SbI3 (R-3): calculated and measured properties

### Formation energy
| source | value | notes |
|---|---|---|
| HSE06+D3 | -0.332 eV/atom | calculated |
| DFT-PBE | -0.365 eV/atom | calculated |
| measured | -100.4 kJ/mol, or -0.2601 eV/atom | formation enthalpy, 298 K |
| measured | -23 kcal/mol, or -0.249 eV/atom | formation enthalpy, BiI3 type, 298 K |
| measured | -100.5 kJ/mol, or -0.2604 eV/atom | formation enthalpy, 298 K |
| measured | -100 kJ/mol, or -0.259 eV/atom | formation enthalpy, 298 K |

### Cohesive energy
| source | value | notes |
|---|---|---|
| DFT-PBE | 2.02 eV/atom | calculated |
| measured | 1.73 eV per atom | heats of formation |